First-principles data

r²SCAN+rVV10 predicts that MnTe2S6 (C2/m) has an energy above the convex hull of 81 meV/atom, a cohesive energy of the solid of 3.18 eV per atom, a density ρ of 4.04 g/cm3 and a ΔH<sub>f</sub> (incl. SOC) of -0.177 eV per atom.
HSE06 predicts that AgCoCl<sub>3</sub> (C2/c) has a calculated minimum vertical gap between the valence and conduction bands of 3.63 eV.
r²SCAN+U gives BaFe(SeO<sub>4</sub>)<sub>2</sub> (P-1) a mean Bader effective charge Q<sub>B</sub> of Ba of 1.70 e, a mean Bader effective charge Q<sub>B</sub> of Fe of 1.58 e, a mean Bader effective charge Q<sub>B</sub> of Se of 2.93 e and a mean Bader effective charge Q<sub>B</sub> of O of -1.14 e.
r²SCAN+rVV10 predicts that C<sub>12</sub>H<sub>12</sub>N<sub>10</sub>NiO<sub>4</sub>S<sub>2</sub> (P-1) has a volume per atom of 10.8 Å3/atom. Experimentally, C12H12N10NiO4S2 (P-1) has a volume of 11.49 Å³/atom (293 K, diffraction).
r2SCAN predicts that K<sub>2</sub>LaNb<sub>6</sub>Cl<sub>18</sub> (R-3) has an electron effective mass for density of states calculations of 15 m₀, a N<sub>c</sub> at 300 K of 1.4e+21 cm^-3, an energy separation to the next conduction band of the same spin of 0.00 eV, an energy distance to the bottom of the conduction band of opposite spin of 0.03 eV, a hole eff. mass of 28 m₀ and a hole density-of-states effective mass of 9.8 m₀.
r2SCAN predicts that MgGaRhO4 (P4122) has an electron effective mass for density of states calculations of 1.2 m₀, a N<sub>c</sub> at 300 K of 3.4e+19 cm^-3, an energy separation between the two lowest conduction bands of 0.00 eV, a hole eff. mass of 2.4 m₀, a hole density-of-states effective mass of 2.3 m₀ and a N<sub>v</sub> at 300 K of 8.8e+19 cm^-3.
r²SCAN+U gives tokyoite (Ba<sub>2</sub>MnV<sub>2</sub>O<sub>8</sub>(OH)) a C44 of 36.2 GPa, a C55 of 35.7 GPa, a C66 of 43.8 GPa, a C15 of -17.2 GPa, a C25 of -4.7 GPa and a C35 of -2.5 GPa.
r²SCAN+rVV10 gives BaEuPBr (R3m) an ε′(633 nm) of 6.7 and an ε<sub>2</sub> at 633 nm of 2.5.
r2SCAN predicts that Lu5Ir3 (P63/mcm) has an unscreened Drude ħω_p of 2.55 eV, a lowest plasmon energy of 14.13 eV, a quasi-static Q<sub>LSPR</sub> (−ε<sub>1</sub>/ε<sub>2</sub>) at 633 nm of 0.16, a solar-weighted absorptance of an optically thick sample of 42 %, a visible light transmittance of a 10 nm film of 24 % and a width of the hyperbolic region of 0.00 eV.
r2SCAN predicts that Y<sub>3</sub>AuGa<sub>3</sub> (C2/m) has an Y 4d electron count per atom (filled states) of 1.9, a normalized first moment of the occupied Y 4d projected density of states about E<sub>F</sub> of -1.98 eV, an Au 5d electron count per atom (filled states) of 9.5, a normalized first moment of the occupied Au 5d projected density of states about E<sub>F</sub> of -5.20 eV, a Ga 4s electron count per atom (filled states) of 1.1 and a normalized first moment of the occupied Ga 4s projected density of states about E<sub>F</sub> of -6.42 eV.
r²SCAN shifted to the HSE06 gap predicts that SrAgGaF<sub>6</sub> (P-31c) has a refractive index perpendicular to the c axis at 589 nm of 1.52 and a real part of the refractive index for E ∥ c at 589 nm of 1.50.
r²SCAN+U predicts that TiCrF₆ (C2/m) has a hole effective mass at 2 degrees from the direction perpendicular to the bc plane of 4.4 m₀, a b-axis hole mass m<sub>h</sub>,b of 42 m₀ and a hole eff. mass (2° from c) of 44 m₀.
r2SCAN predicts that Sr<sub>2</sub>CaMg<sub>9</sub> (R-3m) has a mean Bader effective charge Q<sub>B</sub> of Sr of 1.18 e, a mean Bader effective charge Q<sub>B</sub> of Ca of 1.34 e and a mean Bader effective charge Q<sub>B</sub> of Mg of -0.41 e.
r2SCAN gives Ca<sub>2</sub>Pd<sub>7</sub>GaP<sub>3</sub> (I-4m2) a P 3p electron count per atom (filled states) of 4.0 and a normalized first moment of the occupied P 3p projected density of states about E<sub>F</sub> of -4.03 eV.
r2SCAN predicts that BaMg2Ga2 (I4/mmm) has an unscreened Drude ħω_p of 4.67 eV, a lowest principal unscreened plasma frequency of 4.16 eV, a lowest plasmon energy of 10.82 eV, a quasi-static Q<sub>LSPR</sub> (−ε<sub>1</sub>/ε<sub>2</sub>) at 633 nm of 0.28, a solar-weighted absorptance of an optically thick sample of 43 % and a visible light transmittance of a 10 nm film of 29 %.
r²SCAN+rVV10 gives RbNaPa<sub>2</sub>S<sub>5</sub> (I4/mcm) an absolute value of the spin moment μ<sub>S</sub> at the Pa site (SOC included) of 0.71 μ_B and a total spin mag. moment incl. SO coupling of 1.87 μB per formula unit.
r2SCAN predicts that Ca<sub>3</sub>Co<sub>4</sub>Sn<sub>4</sub> (I-43m) has a formation energy per atom of -0.26 eV per atom.
r²SCAN+rVV10 gives Na<sub>8</sub>Bi<sub>2</sub>Se (Immm) a calculated minimum vertical gap between the valence and conduction bands of 0.33 eV and a calculated E<sub>gap</sub> with SO coupling of 0.00 eV.
r²SCAN+rVV10 gives AgGaPoSe (I2<sub>1</sub>2<sub>1</sub>2<sub>1</sub>) a hole mass along the a-axis of 0.52 m₀, a c-axis hole effective mass of 0.56 m₀ and a b-axis hole mass m<sub>h</sub>,b of 1.3 m₀.
r2SCAN gives LiCa<sub>2</sub>ReN<sub>4</sub> (P2<sub>1</sub>/m) a band-gap shift per unit pressure of -5.0 meV/GPa, a calculated derivative of the band gap with respect to ln V of 0.47 eV, a calculated direct-gap volume deformation potential a<sub>V</sub> of 0.15 eV and a bulk modulus of elasticity of 95.0 GPa.
r²SCAN+rVV10 shifted to the HSE06 gap gives ScSI (Pmmn) a calculated optical absorption onset relative to E<sub>g</sub> of 0.22 eV, a direct optical absorption onset E<sub>onset</sub> at 10 μm⁻¹ of 3.31 eV, a direct optical absorption coefficient α at λ = 589 nm of 0.00 per μm and a η<sub>max</sub> of an ideal 0.5 μm thick solar cell (direct transitions only) of 6.0 %.
r²SCAN+rVV10 predicts that Li<sub>2</sub>PbPdCl<sub>8</sub> (P-1) has a main component V<sub>zz</sub> of the EFG tensor at Li of 0.092 ×10²¹ V/m², a Li-site field-gradient asymmetry parameter of 0.98, a magnitude of the Li quadrupole coupling constant of 0.089 MHz, a highest Li NQR frequency of 0.051 MHz, a main component V<sub>zz</sub> of the EFG tensor at Pb of 26.6 ×10²¹ V/m² and a Pb-site field-gradient asymmetry parameter of 0.67.
r2SCAN gives CuPtAsSe<sub>2</sub> (Cmc2<sub>1</sub>) an interband ε<sub>2</sub> at 0.5 eV of 4.9, an interband ε<sub>2</sub> at 0.75 eV of 12, an interband ε<sub>2</sub> at 1 eV of 19, an interband ε<sub>2</sub> at 1.25 eV of 17, an interband ε<sub>2</sub> at 1.5 eV of 18 and an interband ε<sub>2</sub> at 2 eV of 18.
r2SCAN predicts that LiSrGdS<sub>3</sub> (C2/m) has a shortest Li–S bond length of 2.50 Å, a shortest Gd–S bond length of 2.73 Å and a shortest Sr–S bond length of 2.97 Å.
r²SCAN+rVV10 shifted to the HSE06 gap gives LiAcCl<sub>4</sub> (I4<sub>1</sub>/a) a refractive index perpendicular to the c axis at 589 nm of 1.78 and a real part of the refractive index for E ∥ c at 589 nm of 1.80.
r2SCAN predicts that HfAu<sub>4</sub>Zn<sub>3</sub> (P4/mmm) has a product of resistivity and electron mean free path along the least favourable axis of 11.4 ×10⁻¹⁶ Ω m².
r2SCAN predicts that YFe<sub>2</sub>Al<sub>2</sub>C (P4/mmm) has a lightness (L*) of 72, a CIELAB a* (+ red, − green) of 2, a yellowness (b*) of 2 and a CIELAB chroma C* of 3.
r2SCAN gives ZrFePH (P4/nmm) a formation energy per atom of -0.78 eV per atom.
r²SCAN+U+rVV10 predicts that CsTlCuCl<sub>6</sub> (C2) has a calculated minimum vertical gap between the valence and conduction bands of 1.89 eV and a calculated E<sub>gap</sub> with SO coupling of 1.59 eV.
r2SCAN gives Zr<sub>6</sub>CoPt<sub>2</sub> (Amm2) a bulk modulus B of 133 GPa.
r2SCAN predicts that Zr<sub>3</sub>PdC (Cmcm) has a Zr 4d electron count per atom (filled states) of 2.9, a normalized first moment of the occupied Zr 4d projected density of states about E<sub>F</sub> of -2.05 eV, a Pd 4d electron count per atom (filled states) of 9.2, a normalized first moment of the occupied Pd 4d projected density of states about E<sub>F</sub> of -3.72 eV, a C 2p electron count per atom (filled states) of 3.3 and a normalized first moment of the occupied C 2p projected density of states about E<sub>F</sub> of -3.00 eV.
r2SCAN predicts that Ba3CaZn3 (Cmcm) has a smallest zinc–zinc separation d<sub>min</sub> of 3.06 Å, a shortest Ca–Zn bond length of 3.19 Å and a shortest Ba–Zn bond length of 3.34 Å.